DFT results

Formula, Symmetry, Method, Mean atomic volume [Å^3/atom], experiment
monoclinic SnSi5, #11, DFT-r2SCAN, 22.0, -
rhombohedral CoSnO4, #166, r2SCAN+U+rVV10, 11.5, -
tetragonal MnRuCu3As, #129, DFT-r2SCAN, 13.9, -
K3Ag3As2, R-3m, r2SCAN+rVV10, 26.8, volume = 27.64 Å³/atom (diffraction)
monoclinic MnTc3O8, #3, DFT-r2SCAN, 10.4, -
orthorhombic Ba2Co2O5, #62, r2SCAN+U, 14.6, -
monoclinic YSc(BO3)2, #5, DFT-r2SCAN, 11.0, -
CsCuF4, C2/c, r2SCAN+U, 16.8, -